crystal, space group, system, theory, remark, result, experimental value
Mg2STe, I-42d, "neutral Mg vacancy, 32-atom cell", HSE06, -, calculated largest gap near EF 2.087 eV; calculated electronic gap between occupied and empty levels 2.087 eV, -
ordered Hg0.625Zn0.375Te, "P1, No. 1", "I_Te center (site 2 of 8), 1/16 substitution", HSE06, -, calculated largest gap near EF 0.559 eV; calculated electronic gap between occupied and empty levels 0.000 eV, -
NaInTiF6, P312, "neutral O interstitial, 27-atom cell", RS-DDH, -, calculated largest gap near EF 5.205 eV; calculated electronic gap between occupied and empty levels 5.205 eV, -
In4Ga4S3Se5, P3m1, -, HSE06+D3(BJ), -, calculated largest gap near EF 1.473 eV; calculated electronic gap between occupied and empty levels 1.473 eV, -
La3SO3, R-3, -, optB88-vdW, -, calculated largest gap near EF 2.547 eV; calculated electronic gap between occupied and empty levels 0.281 eV, -
Mo2TiSe2Te4, "P3m1, No. 156", "Br_Te center (site 2 of 4), 1/16 substitution", HSE06, -, calculated largest gap near EF 0.620 eV; calculated electronic gap between occupied and empty levels 0.000 eV; M_tot per cell 0.989 Bohr magnetons; max. atomic spin moment ms 0.142 Bohr magnetons, -
RuLaBa2O6, "P-1, No. 2", "Ge_O center (site 2 of 3), 1/18 substitution", HSE06, not the ground state; doubtful, calculated largest gap near EF 1.238 eV, -
ordered Mg0.25Zn0.75O, "P21/m, No. 11", "neutral v_O center (next to 6 Zn), 32-atom supercell", PBEsol, -, calculated largest gap near EF 1.027 eV; calculated electronic gap between occupied and empty levels 1.027 eV, "Mg0.25Zn0.75O (alloy, P63mc): band gap 3.83 eV (film, optical absorption)"
Zn2CdO3, "P21, No. 4", -, CAM-B3LYP, -, calculated largest gap near EF 4.904 eV; calculated electronic gap between occupied and empty levels 4.904 eV, -
ordered Cd0.5Hg0.125Zn0.375Se, "Cm, No. 8", "neutral v_Se center (site 5 of 8), 32-atom supercell", HSE06, -, calculated largest gap near EF 1.526 eV; calculated electronic gap between occupied and empty levels 1.526 eV, -
ZrS2, P63mc, -, HSE06+D3(BJ), -, calculated largest gap near EF 1.753 eV; calculated electronic gap between occupied and empty levels 1.753 eV, ZrS2 (P-3m1): band gap 1.7 eV
ordered Cd0.6Zn0.4S0.8Te0.2, "C2, No. 5", -, DSH, -, calculated largest gap near EF 1.496 eV; calculated electronic gap between occupied and empty levels 1.496 eV, -
CdIn2O4, I41/amd, -, DD-r²SCANH, -, calculated largest gap near EF 3.367 eV; calculated electronic gap between occupied and empty levels 3.367 eV, -
Zn5Hg2Se7, "Imm2, No. 44", -, HSE06, -, calculated largest gap near EF 1.392 eV; calculated electronic gap between occupied and empty levels 1.392 eV, -
ordered Cd0.25Zn0.75S0.25Te0.75, "Pm, No. 6", "neutral v_Te center (site 6 of 6), 32-atom supercell", DD-r²SCANH, -, calculated largest gap near EF 2.065 eV; calculated electronic gap between occupied and empty levels 2.065 eV, -
zinc-blende InP, F-43m, "Pd substituting for In, 1 in 16", DSH, "doubtful: a hybrid seldom loses a moment, so this one has probably kept a false state from its start", calculated largest gap near EF 0.601 eV; calculated electronic gap between occupied and empty levels 0.000 eV; M_tot per cell 0.000 Bohr magnetons; max. atomic spin moment ms 0.000 Bohr magnetons, undoped InP (F-43m): band gap 1.42 eV
BiTlLi2Cl6, "R-3, No. 148", "Mg_Li center, 1/6 substitution", PBEsol, -, calculated largest gap near EF 2.411 eV; calculated electronic gap between occupied and empty levels 0.568 eV, -
delafossite InAgO2, -, -, r²SCAN, -, calculated largest gap near EF 0.731 eV; calculated electronic gap between occupied and empty levels 0.731 eV, "band gap 2.05 eV (3-layer polytype, powder, diffuse reflectance)"
ZrPbO3, "Imma, No. 74", "neutral Pb_Zr center, 30-atom supercell", r²SCAN, -, calculated largest gap near EF 2.497 eV; calculated electronic gap between occupied and empty levels 2.497 eV, -
In5Ga3P6As2, Pm, -, r²SCAN+D3(BJ), -, calculated largest gap near EF 0.658 eV; calculated electronic gap between occupied and empty levels 0.658 eV, -
K3H2F, "I4/mmm, No. 139", "Cl_F center, 1/9 substitution", HSE06, -, calculated largest gap near EF 5.040 eV; calculated electronic gap between occupied and empty levels 5.040 eV, -
BiInTl2Br6, "R3, No. 146", -, vdW-DF-C09, -, calculated largest gap near EF 1.659 eV; calculated electronic gap between occupied and empty levels 1.659 eV, -
ordered Sc0.25In0.25Al0.5N, "P3m1, No. 156", "neutral In_Sc center (site 2 of 2), 48-atom supercell", r²SCAN, -, calculated largest gap near EF 1.217 eV; calculated electronic gap between occupied and empty levels 1.217 eV, -
TiSi3O8, "P3, No. 143", "S_O center (site 3 of 4), 1/24 substitution", HISS, -, calculated largest gap near EF 5.123 eV; calculated electronic gap between occupied and empty levels 5.123 eV, -